First-principles data

Formula  Symmetry  Theory  Average volume per atom [Å³ per atom]  experiment
KAcMnWO6  R3  r2SCAN  13.2  -
Ba₅Hf₂S₁₁  P1̄  r2SCAN  28.3  -
Ta₂B₂Bi  Pmmn  r2SCAN  15.5  -
gallium(III) sulfide  I4cm  r2SCAN  24.4  Ga2S3 (Cc): volume 21.34 Å³/atom (294 K, diffraction)
LuNb₃O₆  P6₃22  r2SCAN  12.5  -
W₃S₁₄  P3  HSE06+D3  22.6  -
CsPt₃In₂Ga₂  P4mm  r2SCAN+rVV10  23.6  -
Pd₅Pt₃As₁₆  R3̄  r2SCAN+rVV10  18.0  -
Ta₃Tl₂C₂  P6₃/mmc  r2SCAN  16.0  -
Y5Pt2In4  Pbam  r2SCAN  24.4  -
YRh₂Si  P6₃/mmc  r2SCAN  16.5  -
Ba₂NdFeO₆  Fm3̄m  r2SCAN+U  14.6  -
CuIn₂Al₂F₁₅  P1̄  r2SCAN+rVV10  11.7  -
RbSm₂CuS₄  Cmcm  r2SCAN+rVV10  24.1  volume 24.17 Å³/atom (diffraction)
Cu2WO4  I41/amd  r2SCAN+U+rVV10  14.0  Cu2WO4 (P1): volume 12.58 Å³/atom (diffraction)
Ir₄Zn  I4/m  r2SCAN  14.1  -